CeThN3H in P3m1, #156 was studied in HSE06, where its theoretical min. direct gap equals 2.39 eV.
Li2PbZnO4 in I-42m, #121 was studied in r2SCAN+rVV10, where its theoretical min. direct gap equals 1.16 eV.
Pb2BeO3 in P321, #150 was studied in HSE06+D3, where its theoretical min. direct gap equals 4.03 eV, its density equals 7.17 g/cc and its energy relative to the most stable decomposition products equals 127 meV atom⁻¹.
Li2ZnCl4 in Fd-3m was studied in HSE06, where its theoretical min. direct gap equals 5.82 eV.
Within HSE06, ZnPdCl4 in C2/c, #15 is found to have a theoretical min. direct gap of 3.17 eV.
orthorhombic SrPbO3 in Pnma was studied in r2SCAN, where its theoretical min. direct gap equals 1.00 eV. When it is measured, the band gap is 1.76 eV (optical).
AlAsO4 in I4_1md, #109 was studied in HSE06, where its theoretical min. direct gap equals 2.94 eV.
Within r2SCAN+rVV10, PbThI6 in P2_1/m, #11 is found to have a theoretical min. direct gap of 2.48 eV.